{"compound": "CdMoTeO6", "space_group": "P-421m", "method": "HSE06", "ΔH_f [eV atom⁻¹]": -1.5}
{"compound": "chalcopyrite CuAlS2", "method": "r2SCAN0", "ΔH_f [eV atom⁻¹]": -1.1}
{"compound": "hexagonal HfB2", "method": "PBE", "ΔH_f [eV atom⁻¹]": -1.0, "measured": "formation enthalpy -336.2 kJ/mol (hexagonal)"}
{"compound": "beta-KBiSe2", "method": "rVV10", "ΔH_f [eV atom⁻¹]": -0.8}
{"compound": "topaz-OH (Al2SiO4(OH)2)", "space_group": "#62", "method": "optB86b-vdW", "ΔH_f [eV atom⁻¹]": -2.5}
{"compound": "EuTiO3", "space_group": "#221", "method": "optB86b-vdW", "ΔH_f [eV atom⁻¹]": -3.4}
{"compound": "cubic Dy2O3", "method": "HSE06", "ΔH_f [eV atom⁻¹]": -3.7, "measured": "formation enthalpy -1871 kJ/mol"}
{"compound": "LuCo3B2", "space_group": "P6/mmm", "method": "LAK", "ΔH_f [eV atom⁻¹]": -0.2}
{"compound": "chalcopyrite ZnGeAs2", "method": "revPBE+D3", "ΔH_f [eV atom⁻¹]": -0.1, "measured": "formation enthalpy -73.2 kJ/mol"}
{"compound": "δ-TaN", "space_group": "Fm-3m", "method": "MACE-MPA-0 (a learned potential that was trained on PBE), at its own relaxed structure and not DFT's", "ΔH_f [eV atom⁻¹]": -0.8, "measured": "TaN (phase not stated): formation enthalpy -252.3 kJ/mol, or -1.307 eV/atom (298 K)"}
{"compound": "delta3-MoN", "method": "revPBE", "ΔH_f [eV atom⁻¹]": -0.3, "measured": "MoN (phase not stated): formation enthalpy -17 kcal/mol"}
{"compound": "K2CrO4", "space_group": "#62", "method": "optB88-vdW", "ΔH_f [eV atom⁻¹]": -2.3, "measured": "formation enthalpy -1403.7 kJ/mol (298 K)"}
{"compound": "CoP", "space_group": "Pnma", "method": "HSE06", "ΔH_f [eV atom⁻¹]": -0.4, "measured": "formation enthalpy -35 kcal/mol, or -0.759 eV/atom (298 K)"}
{"compound": "AuTeI", "space_group": "P21/c", "method": "r2SCAN+D3", "ΔH_f [eV atom⁻¹]": -0.1}
{"compound": "CrB-type PrNi", "method": "PBE0", "ΔH_f [eV atom⁻¹]": -0.3, "measured": "formation enthalpy -56.2 kJ/mol (298 K, high temperature calorimetry)"}
{"compound": "skutterudite IrSb3", "method": "r2SCANh", "ΔH_f [eV atom⁻¹]": -0.5, "measured": "formation enthalpy -182 kJ/mol (powder, high-temperature direct synthesis calorimetry)"}